Within PBE+D3, ordered AlSe0.5S0.5 [P-6m2] is found to have a shear modulus (Hill average) of 19.09 GPa, a Young's modulus (Hill average) of 48.07 GPa, an elastic constant C11 of 100.9 GPa, an elastic constant C12 of 26.17 GPa and an elastic constant C13 of 10.49 GPa.
AlB2As3 [P-6m2] (at 2 GPa) was studied in PBE+D3(BJ), where its density of states within about 0.4 eV of the Fermi level equals 0.259 states/eV per atom.
Within MEAM (force field), PdCu5 [C2/m] ((010) biaxial strain, ε = -0.8%) is found to have an energy relative to the unstrained cell of 1.044 meV/atom and a mean in-plane stress, positive in tension of -1.753 GPa.
Ba2SrZr3O9 [Amm2] was studied in rigid-ion Morse (force field) (remark: doubtful), where its lowest optical phonon at the zone centre (negative if imaginary) equals 72.14 cm⁻¹.
GeSiC2 [P-6m2] (at 2 GPa) was studied in PBE+D3(BJ), where its change in volume equals -4.889 %.
δ-WN ((0001) biaxial strain, ε = +1.5%) was studied in GGA-PBEsol, where its lowest optical phonon at the zone centre (negative if imaginary) equals 458.8 cm⁻¹.
spinel MnCr2O4 was studied in r²SCAN, where its volume equals 11 Å³/atom. As measured, it has a volume of 10.72 Å³/atom (diffraction).
Within HSE06@PBE, a nanosheet of ordered HfSe0.75S1.25 is found to have an ionization energy of 6.3 eV.
rock-salt TiC [Fm-3m] (at 6 GPa) was studied in GFN1-xTB (tight binding) (remark: without LO-TO splitting), where its top optical phonon equals 404 cm-1.
Within r2SCAN+rVV10, H2NiO2 [P-3m1] (external pressure of 0.5 GPa) is found to have a net moment of 0.4 μB/atom.
ordered Hf0.25Ti0.75Si [Pmm2] was studied in GGA-PBE, where its lattice constant a equals 3.681 Å, its lattice constant b equals 7.528 Å, its lattice constant c equals 4.502 Å, its density equals 5.782 g/cm³ and its mean distance to the nearest neighbour equals 2.623 Å.
Within GGA-PBE, NbMoCN [P3m1] (P3m1 atomic arrangement with 62% mixed pairs) is found to have a density of states within about 0.4 eV of the Fermi level of 0.365 states/eV per atom and an energy relative to the P3m1 order with 25% unlike pairs of 13.28 meV/atom.
Within WC, Fe2CoPd2 [I4mm] is found to have a net moment of 1.6 μB/atom.
spinel Y2CdS4 [Fd-3m] (+1% biaxial strain in the (001) plane) was studied in r2SCAN+D3(BJ), where its mean electron mass equals 0.26 m_e.
Within GGA-PBEsol, Sr2HfTiO6 [P4/mmm] is found to have a mean electron mass of 0.64 m_e.
Within GGA-PBEsol, ordered Sn0.5Ge0.5 [Pmna] ((001) biaxial strain, ε = +0.5%) is found to have a volume of 29 Å³/atom.
Within PET-OMat-S (machine-learned potential), TaWS8 [P422] is found to have a shear modulus (Hill average) of 38.04 GPa, a Young's modulus (Hill average) of 95.17 GPa, an elastic constant C11 of 130.3 GPa, an elastic constant C12 of 38.61 GPa, an elastic constant C13 of 17.49 GPa and an elastic constant C33 of 166.3 GPa.
NbW2MoS8 [Imm2] (-4.5% strain applied along the [001] axis) was studied in PBE+D3(BJ), where its lattice constant a equals 3.231 Å, its lattice constant b equals 24.02 Å, its lattice constant c equals 5.280 Å, its density equals 6.589 g/cm³, its mean distance to the nearest neighbour equals 2.386 Å and its shortest distance from W to its first shell of neighbours equals 2.379 Å.
Cd2Hg5Se7 [R3m] was studied in PET-MAD-S 1.6 (machine-learned potential), where its volume equals 30 Å³/atom.
InBN2 [P3m1] (external pressure of 6 GPa) was studied in GGA-PBE, where its lowest optical phonon at the zone centre (negative if imaginary) equals 172.9 cm⁻¹.
A nanosheet of GeS was studied in GGA-PBE, where its ionization energy equals 5.1 eV.
Zn5SSe2Te2 [Imm2] (-2.4% strain along the [100] axis, no transverse cell relaxation) was studied in Stillinger-Weber (force field), where its energy relative to the unstrained cell equals 6.739 meV/atom and its uniaxial stress, positive in tension equals -3.777 GPa.
Ti2Fe4SnC [P4/mmm] was studied in GGA-PBEsol, where its volume equals 11 Å³/atom.
ordered Ge0.25Si0.75O2 [P2/m] (lattice fixed to that of SnSi3O8) was studied in GGA-PBE, where its hole mass (harmonic mean over directions) equals 1.396 m_e, its shear modulus (Hill average) equals 143.4 GPa, its Young's modulus (Hill average) equals 335.7 GPa, its Poisson's ratio (Hill average) equals 0.171 and its longitudinal speed of sound in a polycrystal equals 9.123 km/s.
face-centered cubic Al was studied in MACE-MPA-0 (machine-learned potential), where its volume equals 16 Å³/atom. When Al (Fm-3m) is measured, the volume is 16.41 Å³/atom (diffraction).
WMo2N3 [P-6m2] was studied in PW91, where its density of states within about 0.4 eV of the Fermi level equals 0.460 states/eV per atom.
Within r²SCAN, ordered FeS0.25Te0.75 [Amm2] is found to have a calculated band gap of 0.0 eV.
Within AM05, In2GaAlAs4 [P-42m] is found to have an elastic constant C33 of 91.30 GPa, an elastic constant C44 of 42.82 GPa, a Poisson's ratio (Hill average) of 0.267, a Vickers hardness (empirical estimate) of 5.042 GPa, a longitudinal speed of sound in a polycrystal of 4.585 km/s and a transverse speed of sound in a polycrystal of 2.583 km/s.
Within MACE-MPA-0 (machine-learned potential), NiZnTe2 [R3m] (remark: without LO-TO splitting) is found to have a top optical phonon of 194 cm-1.
Within PBE+D3, Au4NF [P-43m] (external pressure of 5 GPa) is found to have a volume of 18 Å³/atom.
Within GFN1-xTB (tight binding), Bi6Te5Se [P3m1] is found to have an elastic constant C44 of 50.74 GPa.
α-Al2O3 ((0001) biaxial strain, ε = -1.2%) was studied in GLLB-SC, where its calculated band gap equals 9.6 eV. Experiment gives unstrained Al2O3 (α, R-3c) a band gap of 8.7 eV (single crystal).